Computed values

Crystal	Space group	System	Method	Result
Zr2NiAs2	P63/mmc	-	r²SCAN	volume 17.5 Å³/atom
Lu5NiPb3	P-62m	(10-10) surface, no spin	r2SCAN+rVV10	work function 4.20 eV
Tb6HgSe4	C2/m	(131) surface	r2SCAN+rVV10	work function 3.12 eV
triclinic Sr₁₆BiSc₇W₈O₄₈	P1̄	-	r2SCAN+U	shear modulus 66 GPa; Young's modulus 174 GPa
delafossite LuAgO₂	-	-	r²SCAN	volume 15.7 Å³/atom
Ca2BiCrO6	Cmc21	-	HSE06	computed band gap 2.47 eV
monoclinic Cu₂InGaTe₂Se₂	C2	point defect Mgᵢ	r2SCAN+rVV10, against HSE06's band edges	defect's donor level, below the conduction-band bottom 0.38 eV; defect's deepest level, from the nearer band edge 0.38 eV
rhombohedral CaGa₂O(BO₃)₂	R32	-	a hybrid's calculation of manganese's light (HSE06 ΔSCF on r2SCAN+U's structure, scaled to measurement)	energy of Mn²⁺'s emission 2.174 eV